Simulation summary

Task: estimate the HSE03 result for a neutral Li vacancy in a sheet of LiSnBr3 (20-atom cell).
Answer: theoretical largest spacing between adjacent energy levels near the Fermi level 2.116 eV, theoretical HOMO-LUMO energy gap ΔEHL 0.297 eV, net spin magnetic moment per cell 1 μB and largest on-site spin moment 0.266 μB

Task: estimate the DD-RSH-CAM result for a neutral As vacancy in CsRb2Au3As2 (R-3m) (32-atom cell) (remark: doubtful).
Answer: theoretical largest spacing between adjacent energy levels near the Fermi level 1.318 eV and net spin magnetic moment per cell 1 μB

Task: estimate the GW (G0W0 from r2SCAN) result for a Ge_Pb center (next to 2 S and 4 Se) in ordered PbS0.2Se0.8 (No. 87) (1 of 15 replaced).
Answer: theoretical largest spacing between adjacent energy levels near the Fermi level 0.694 eV and theoretical HOMO-LUMO energy gap ΔEHL 0.694 eV

Q: What does DFT-HSE06 give for a S_O center (6-fold site) in Cd2CaCs2O4 (No. 12) (1 of 12 replaced)?
A: The theoretical largest spacing between adjacent energy levels near the Fermi level is 2.623 eV and the theoretical HOMO-LUMO energy gap ΔEHL is 2.623 eV.

Task: estimate the TM result for an Ir_Cu center in copper(I) dicyanamide (CuC2N3) (No. 63) (1 of 6 replaced).
Answer: theoretical largest spacing between adjacent energy levels near the Fermi level 0.781 eV and theoretical HOMO-LUMO energy gap ΔEHL 0.040 eV

Q: What does DFT-r2SCAN give for a neutral Ag vacancy (4-fold site) in Ag5InF8 (I-4) (28-atom cell) (remark: doubtful)?
A: The theoretical largest spacing between adjacent energy levels near the Fermi level is 0.736 eV and the theoretical HOMO-LUMO energy gap ΔEHL is 0.172 eV.

Q: What does TPSSh give for a neutral Cu vacancy (2-fold site) in BaH2Cu3V2O10 (C2/m) (36-atom cell) (remark: not the ground state; doubtful: the cells may be in different spin or electronic states, so their differences needn't come from the stated change)?
A: The theoretical largest spacing between adjacent energy levels near the Fermi level is 1.085 eV, the net spin magnetic moment per cell is 5 μB and the largest on-site spin moment is 0.850 μB.

Q: What does DFT-HSE06 give for AlGa4N3P2 (No. 5)?
A: The theoretical largest spacing between adjacent energy levels near the Fermi level is 2.385 eV and the theoretical HOMO-LUMO energy gap ΔEHL is 2.385 eV.

Q: What does HISS give for orthorhombic magnesium silicon nitride (No. 33)?
A: The theoretical largest spacing between adjacent energy levels near the Fermi level is 6.494 eV and the theoretical HOMO-LUMO energy gap ΔEHL is 6.494 eV.
As measured, it has a band gap of 5.6 eV (wurtzite-type superstructure, orthorhombic, powder, X-ray absorption and emission spectroscopy).

Q: What does DFT-r2SCAN give for a neutral Cd-on-Zn antisite in BeCdZnTe3 (P3m1) (24-atom cell)?
A: The theoretical largest spacing between adjacent energy levels near the Fermi level is 1.736 eV and the theoretical HOMO-LUMO energy gap ΔEHL is 1.736 eV.

Task: estimate the TM result for a v_Al^{0} center in ordered AlSb0.75P0.25 (No. 215) (32 atoms per supercell) (remark: doubtful: the moment doesn't fit the electron count, so bands are partly filled on this k-mesh).
Answer: theoretical largest spacing between adjacent energy levels near the Fermi level 0.698 eV and theoretical HOMO-LUMO energy gap ΔEHL 0.000 eV

Task: estimate the DFT-HSE06 result for Na substituting for Si in alpha-quartz SiO2 (P3221) (11.1% Na) (remark: doubtful: the cells may differ in a second way, such as a distortion that only some of them made, so their differences needn't come from the stated change).
Answer: theoretical largest spacing between adjacent energy levels near the Fermi level 2.942 eV, theoretical HOMO-LUMO energy gap ΔEHL 2.651 eV, net spin magnetic moment per cell 1 μB and largest on-site spin moment 0.412 μB
As measured, undoped SiO2 (hexagonal, P3121) has a band gap of 8.9 eV (direct).

Q: What does DFT-HSE06 give for a P_As^{0} center (site 2 of 4) in ordered AlP0.5As0.5 (No. 160) (48 atoms per supercell)?
A: The theoretical largest spacing between adjacent energy levels near the Fermi level is 2.029 eV and the theoretical HOMO-LUMO energy gap ΔEHL is 2.029 eV.

Task: estimate the r2SCANh result for a W_V center in wolframite-type indium vanadate (No. 13) (1 of 4 replaced).
Answer: theoretical largest spacing between adjacent energy levels near the Fermi level 2.055 eV, theoretical HOMO-LUMO energy gap ΔEHL 0.552 eV, net spin magnetic moment per cell 1 μB and largest on-site spin moment 0.673 μB

Task: estimate the DFT-HSE06 result for a Sn_S center in chalcopyrite silver aluminium sulfide (12.5% Sn doping).
Answer: theoretical largest spacing between adjacent energy levels near the Fermi level 1.345 eV and theoretical HOMO-LUMO energy gap ΔEHL 1.345 eV
Experimentally, undoped AgAlS2 (I-42d) has a band gap of 3.13 eV (single crystal, room-temperature gap).

Q: What does B1WC give for a Bi_As center (site 1 of 3) in Ga5PAs3Sb (No. 160) (1 of 12 replaced)?
A: The theoretical largest spacing between adjacent energy levels near the Fermi level is 0.415 eV and the theoretical HOMO-LUMO energy gap ΔEHL is 0.415 eV.

Task: estimate the HSE06+D3(BJ) result for a Ru_Si center in orthorhombic silicon diselenide (1 of 12 replaced).
Answer: theoretical largest spacing between adjacent energy levels near the Fermi level 1.464 eV, theoretical HOMO-LUMO energy gap ΔEHL 1.464 eV, net spin magnetic moment per cell 2 μB and largest on-site spin moment 1.196 μB
Experimentally, undoped SiSe2 (phase not stated) has a band gap of 2.4 eV.

Task: estimate the DFT-HSE06 result for a Cd_Bi center (3-fold site) in TiBi2CaO6 (No. 146) (1 of 6 replaced).
Answer: theoretical largest spacing between adjacent energy levels near the Fermi level 2.536 eV, theoretical HOMO-LUMO energy gap ΔEHL 0.809 eV, net spin magnetic moment per cell 1 μB and largest on-site spin moment 0.210 μB

Task: estimate the AM05 result for Y2LiNaF8 (No. 63).
Answer: theoretical largest spacing between adjacent energy levels near the Fermi level 7.490 eV and theoretical HOMO-LUMO energy gap ΔEHL 7.490 eV

Q: What does DFT-HSE06 give for an I_Cl center in BiCdS2Cl (No. 12) (1 of 6 replaced)?
A: The theoretical largest spacing between adjacent energy levels near the Fermi level is 2.618 eV and the theoretical HOMO-LUMO energy gap ΔEHL is 2.618 eV.

Q: What does LDA+U give for AgZn2AlO4 (I-42m)?
A: The theoretical largest spacing between adjacent energy levels near the Fermi level is 0.344 eV and the theoretical HOMO-LUMO energy gap ΔEHL is 0.344 eV.

Task: estimate the DFT-HSE06 result for CuHg2GaSe4 (I-42m).
Answer: theoretical largest spacing between adjacent energy levels near the Fermi level 0.483 eV and theoretical HOMO-LUMO energy gap ΔEHL 0.483 eV

Q: What does AM05 give for a neutral In vacancy (site 1 of 4) in In4Ga4P7As (P1) (32-atom cell)?
A: The theoretical largest spacing between adjacent energy levels near the Fermi level is 0.241 eV and the theoretical HOMO-LUMO energy gap ΔEHL is 0.000 eV.

Task: estimate the DFT-HSE06 result for a v_F^{0} center (site 3 of 3) in NiCuSrF6 (No. 5) (27 atoms per supercell) (remark: doubtful).
Answer: theoretical largest spacing between adjacent energy levels near the Fermi level 1.512 eV

Q: What does HSE12s give for a Zn_Cd^{0} center (site 3 of 4) in Zn2Cd4Se5Te (No. 156) (36 atoms per supercell)?
A: The theoretical largest spacing between adjacent energy levels near the Fermi level is 0.994 eV and the theoretical HOMO-LUMO energy gap ΔEHL is 0.994 eV.

Task: estimate the WC result for a neutral Li vacancy (site 3 of 3) in Li2TaO3 (C2/m) (36-atom cell) (remark: doubtful: the moment doesn't fit the electron count, so bands are partly filled on this k-mesh).
Answer: theoretical largest spacing between adjacent energy levels near the Fermi level 2.522 eV and theoretical HOMO-LUMO energy gap ΔEHL 0.000 eV

Q: What does HISS give for Pb2SeO4F2 (No. 15)?
A: The theoretical largest spacing between adjacent energy levels near the Fermi level is 5.676 eV and the theoretical HOMO-LUMO energy gap ΔEHL is 5.676 eV.

Q: What does DFT-HSE06 give for Sn substituting for Cr (site 1 of 2) in CaCr2HfO6 (R3) (1 in 8)?
A: The theoretical largest spacing between adjacent energy levels near the Fermi level is 3.270 eV, the theoretical HOMO-LUMO energy gap ΔEHL is 0.000 eV, the net spin magnetic moment per cell is 4 μB and the largest on-site spin moment is 3.085 μB.

Q: What does RS-DDH give for a v_Cl^{0} center in InCaClBr2 (No. 63) (30 atoms per supercell)?
A: The theoretical largest spacing between adjacent energy levels near the Fermi level is 2.108 eV, the theoretical HOMO-LUMO energy gap ΔEHL is 1.887 eV, the net spin magnetic moment per cell is 1 μB and the largest on-site spin moment is 0.107 μB.

Task: estimate the HISS result for a two-dimensional crystal of Sn3MgO4.
Answer: theoretical largest spacing between adjacent energy levels near the Fermi level 3.438 eV and theoretical HOMO-LUMO energy gap ΔEHL 3.438 eV

Task: estimate the PBEsol+U result for GaCuPdO4 (No. 74).
Answer: theoretical largest spacing between adjacent energy levels near the Fermi level 0.350 eV and theoretical HOMO-LUMO energy gap ΔEHL 0.350 eV

Task: estimate the DFT-HSE06 result for a Rh_Zn center in chalcopyrite ZGP (No. 122) (25% Rh doping) (remark: doubtful: the cell isn't fully relaxed).
Answer: theoretical largest spacing between adjacent energy levels near the Fermi level 0.510 eV and theoretical HOMO-LUMO energy gap ΔEHL 0.000 eV
Measurements on undoped ZnGeP2 (I-42d) find a band gap of 2.0 eV (single crystal, absorption edge and electroreflectance).